HSE06+D3(BJ) predicts that In3GaSe4 (space group R3m) (-1.5% biaxial strain in the (0001) plane) has an average volume per atom of 26.4 A^3/atom.
HSE gives thallium aluminum hydride (Tl$_{2}$AlH$_{5}$) (space group P4/mmm) an average volume per atom of 15.9 A^3/atom.
TM predicts that CrB-type TaB ((001)-plane biaxial strain: -0.8%) has an average volume per atom of 11.0 A^3/atom. Experiment gives unstrained TaB (Cmcm) a volume of 11.21 Å³/atom (diffraction).
HISS predicts that VPd7 (space group I4/mmm) has an average volume per atom of 14.5 A^3/atom.